First-principles data

According to r²SCAN, VAgGa in P4/nmm has a phonon-limited resistivity at 300 K of 19.5 μΩ cm. According to HISS, brownmillerite Sr2In2O5 in Ima2 (-1% uniaxial strain along [001]) has a calculated smallest direct gap of 2.998 eV. According to GGA-PBEsol, GaTlRb$_2$Se$_6$ in Cm has an energy of formation of -0.49 eV/atom. At the EAM (force field) level, AlMo5 in Cmmm shows a volume of 15.9 Å³/atom. According to r²SCAN, Ga$_3$AsBi$_2$ in P3m1 (remark: doubtful; metallic, and in good metals electrons carry most of the heat; the lattice part leaves out scattering by electrons, so may be too high) has a lattice thermal conductivity along the c axis at 300 K of 8.419 W/(m K). At the HSE level, ordered Sn$_{0.25}$Si$_{0.25}$Ge$_{0.5}$ in Pm (+2% uniaxial strain along [010]) shows a volume of 25.3 Å³/atom. At the r²SCAN level, Cd6S5Te in Cm shows a volume of 26.9 Å³/atom. At the GGA-PBEsol level, zinc-blende mercury(II) selenide (-0.5% uniaxial strain along [111]) (remark: without LO-TO splitting) shows a top optical phonon of 126 cm-1. As measured, unstrained HgSe (F-43m) has a highest zone-centre phonon of 133 cm⁻¹ (90 K, Raman scattering). At the GGA-PBEsol level, VAu$_3$Se$_4$ in P$\bar{4}$3m (-0.75% biaxial strain in the (110) plane) shows a volume of 26.1 Å³/atom. At the GGA-PBEsol level, B19 RhMo in Pmma (+1.2% uniaxial strain along [010]) (remark: without LO-TO splitting) shows a top optical phonon of 223 cm-1. At the AM05 level, C3S (Ca$_3$SiO$_5$) in P$\bar{4}$3m (remark: doubtful: it includes the strain energy of another functional's geometry) shows an energy of formation of -3.00 eV/atom. In the lab, Ca3SiO5 (phase not stated) shows a formation enthalpy of -688.1 kcal/mol, or -3.315 eV/atom (single crystal, 298 K). At the HSE level, dimagnesium silicide (Mg$_2$Si) in Fm$\bar{3}$m shows a calculated smallest direct gap of 2.615 eV. Experiment gives it a smallest direct gap of 2.17 eV (roughly, at 77 K, by reflectivity).